We ran DFT-PBEsol on zinc-blende GaAs in F-43m and found that its volume is 23.0 Å³ per atom. Measurements on it find a volume of 22.59 Å³/atom (diffraction).

We ran DFT-PBEsol on CoPt₂Si₆ in Immm and found that its volume is 14.6 Å³ per atom.

When Li₄GaBSb₂ in R3̄m (under 1.5 GPa) is calculated with DFT-PBE, the volume is 16.6 Å³ per atom.

When LaYRu₆Si₄ in Pmmm is calculated with DFT-PBEsol, the volume is 16.0 Å³ per atom.

When CdZn₃S₂Se₂ in R3m ((112̄0) plane strained biaxially by +1.2%) is calculated with DFT (r2SCAN), the volume is 22.9 Å³ per atom.

When Cd2SSe in R-3m is calculated with PET-OMat-S (machine-learned potential), the volume is 22.3 Å³ per atom.

We ran DFT (r2SCAN) on TaN in I4₁md ((110) plane strained biaxially by -0.5%) and found that its volume is 10.7 Å³ per atom. Experiment gives unstrained TaN (P6/mmm) a volume of 11.28 Å³/atom (diffraction).

We ran MACE-MPA-0+D3(BJ) (machine-learned potential) on Si2GeO6 in C2 and found that its volume is 13.0 Å³ per atom.

When RhIrO₄ in Pmn2₁ (+0.75% axial strain in the [100] direction) is calculated with MACE-MPA-0 (machine-learned potential), the volume is 11.0 Å³ per atom.

We ran DFT-PBE on Hf₃TiV₈ in R3m and found that its volume is 16.0 Å³ per atom.

When Sc2InN3 in P-3m1 is calculated with PET-OMat-S (machine-learned potential), the volume is 12.0 Å³ per atom.

When In₂AsP in P4̄m2 is calculated with DFT-PBE, the volume is 28.0 Å³ per atom.